Within hybrid DFT (HSE06), triclinic Ta₇HfO₂₀ [#1] is found to have a theoretical energy gap of 1.7 eV. Within hybrid DFT (HSE06), sulvanite Cu3VS4 [P-43m] is found to have a theoretical energy gap of 2.0 eV. Experiment gives it a band gap of 1.3 eV (infrared absorption edge).